DFT results

Within LDA, Fe2Si (P-3m1) ((0001) biaxial strain, ε = +1%) is found to have a volume of 10.3 A^3/atom. Within HSE06, SrLaPd6Au4 (Immm) is found to have a volume of 19.7 A^3/atom. Within r2SCAN, LaCuO (P4/nmm) is found to have a volume of 19.9 A^3/atom. KMgRhCl6 (P312) was studied in BEEF-vdW, where its volume equals 27.4 A^3/atom. Within HSE06, CaPd2AsP3 (Imm2) ((001) biaxial strain, ε = +1.2%) is found to have a volume of 20.0 A^3/atom. Within PBEsol, SiC (C2/m) is found to have a volume of 10.7 A^3/atom. Measurements on SiC (27-layer polytype, R3m) find a volume of 10.34 Å³/atom (diffraction). TiO2 (Pmmn) was studied in r2SCAN, where its volume equals 11.4 A^3/atom. Measurements on TiO2 (P42/mnm) find a volume of 10.41 Å³/atom (diffraction). Within MACE-MPA-0 (machine-learned potential), Hf2S (P63/mmc) is found to have a volume of 19.6 A^3/atom. Mg2Sc6FeCo3 (I4mm) was studied in PET-OMat-S (machine-learned potential), where its volume equals 18.1 A^3/atom. HfZrTi2N4 (I4/mmm) was studied in PET-OMAD-S (machine-learned potential), where its volume equals 10.5 A^3/atom. Within SevenNet-0 (machine-learned potential), LaSeF (R-3m) is found to have a volume of 25.2 A^3/atom. Ti3Ru3Ir2RhAl3 (Imm2) was studied in PBEsol, where its volume equals 13.7 A^3/atom.